Crystal & Space group & Case & Theory & Remark & Result & experiment \\
\hline
rhombohedral Gd3YO6 & R-3, #148 & - & PBE+U & - & volume 15.9 Å³ per atom & - \\
α-MnTe & P63/mmc & -2% biaxial strain in the (0001) plane & GGA-PBEsol & - & mean Fermi velocity 3.215 10⁵ m/s; largest spin moment on one atom 3.851 μB & unstrained MnTe (NiAs type, P63/mmc): ordered moment = 5 μB (for Mn) \\
cubic W3Pt & Pm-3m, #221 & - & MACE-MPA-0 (machine-learned potential) & - & bulk modulus 306 GPa & - \\
1T-TiSe2 & P-3m1, #164 & ε_biax = -0.5% in the (0001) plane & DFT-LDA & - & calculated band gap 0.00 eV & unstrained TiSe2 (1T, normal state (1x1x1), P-3m1): band gap = 0.08 eV (300 K, ARPES) \\
γ-Si3N4 & Fd-3m, #227 & under biaxial strain of +1.5% in the (001) plane, other dimensions fixed & GGA-PBEsol & - & calculated smallest direct gap 3.082 eV & unstrained Si3N4 (c (cubic), Fd-3m): band gap = 4.8 eV \\
orthorhombic CuSbF4 & Cmmm, #65 & at p = 3 GPa & GGA-PBEsol & doubtful & lattice constant b 6.833 Å; lattice constant c 3.624 Å; mean distance to the nearest neighbour 2.086 Å; shortest distance from Cu to its first shell of neighbours 2.042 Å; longest distance from Cu to its first shell of neighbours 2.227 Å & - \\
tetragonal SnCuPF & P4/mmm, #123 & applied [001]–[100] shear of +3% & GGA-PBE & - & calculated band gap 0.00 eV & - \\
tetragonal MgMn3Se4 & P-4m2, #115 & - & SevenNet-0 (machine-learned potential) & - & shear modulus (Hill average) 12.14 GPa; Young's modulus (Hill average) 33.74 GPa; highest zone-centre vibration of the computed cell 244.4 cm⁻¹; Poisson's ratio (Hill average) 0.390; longitudinal speed of sound in a polycrystal 4.119 km/s; transverse speed of sound in a polycrystal 1.752 km/s & - \\